Simulation summary

LDA run on SiS [Cmc21] finished: atomic volume = 20.7 A^3/atom
GGA-PBEsol run on O3SSi2 [Cc, No. 9], P1 site ordering, fraction of unlike pairs = 54% finished: atomic volume = 16.0 A^3/atom
r²SCAN run on Cd3Hg2Se2Te3 [Cm] finished: atomic volume = 32.8 A^3/atom
rev-vdW-DF2 run on Ni2SiGe [Fm-3m], at 8 GPa finished: atomic volume = 11.8 A^3/atom
r2SCAN+D3(BJ) run on C22H25Br2NO2S2Pb [P-1] finished: atomic volume = 11.4 A^3/atom
GFN1-xTB (tight binding) run on ordered In0.5Ga0.5P [P3m1, No. 156], -1.5% biaxial strain parallel to (0001) finished: atomic volume = 23.6 A^3/atom
r2SCAN+D3(BJ) run on MoNbSe4 [P-3m1, No. 164], uniaxially strained by -3% along [11-20] finished: atomic volume = 20.9 A^3/atom
HSEsol run on Ag2In2GaSn3 [C222] (remark: doubtful: it relaxed to a cell whose proportions differ from the given one's by over 8%) finished: atomic volume = 22.6 A^3/atom
GGA-PBEsol run on Cu2LiY2 [P4/mbm, No. 127] finished: atomic volume = 20.6 A^3/atom
MEAM (force field) run on MnNi10 [C2/m, No. 12] finished: atomic volume = 11.1 A^3/atom
PET-OMat-S (machine-learned potential) run on CdHgSSe [R3m] finished: atomic volume = 28.4 A^3/atom
r²SCAN run on IrRhSi2 [P21/m], -1% biaxial strain in the (010) plane finished: atomic volume = 13.8 A^3/atom
PET-OMat-S (machine-learned potential) run on GaNiZr4 [P4/mcc, No. 124], under 9 GPa pressure finished: atomic volume = 18.0 A^3/atom
MACE-MPA-0 (machine-learned potential) run on Fe2Ta3W [P4/mmm, No. 123] finished: atomic volume = 15.4 A^3/atom
rev-vdW-DF2 run on Nb2S4Se2W [P3m1, No. 156], +4.5% biaxial strain parallel to (0001) finished: atomic volume = 21.7 A^3/atom
PET-OMat-S (machine-learned potential) run on AuCa2In4Li [Amm2, No. 38] finished: atomic volume = 24.6 A^3/atom
rev-vdW-DF2 run on I6SnSr2 [R-3m, No. 166], under 1 GPa pressure finished: atomic volume = 41.1 A^3/atom
r2SCAN+rVV10 run on CGe [Imm2, No. 44] finished: atomic volume = 15.8 A^3/atom
r²SCAN run on LaKF4 [P4/mmm] finished: atomic volume = 17.0 A^3/atom
HSE run on Pd2Pt7 [P-62m, No. 189] finished: atomic volume = 15.2 A^3/atom
GGA-PBEsol run on O6Ta2Zn [P42/mnm, No. 136], +0.5% biaxial strain parallel to (100) finished: atomic volume = 11.5 A^3/atom [observed: unstrained O6Ta2Zn (Pbcn): volume 11.32 Å³/atom (diffraction)]
rigid-ion Morse (force field) run on Ba2O6SnTi [P4/mmm, No. 123] finished: atomic volume = 13.4 A^3/atom
HSE run on Mn6Te5S [R3], +1.6% uniaxial strain along [11-20] finished: atomic volume = 23.9 A^3/atom
GGA-PBEsol run on N2TiV [R-3m, No. 166], uniaxially strained by -1.2% along [11-20] finished: atomic volume = 8.8 A^3/atom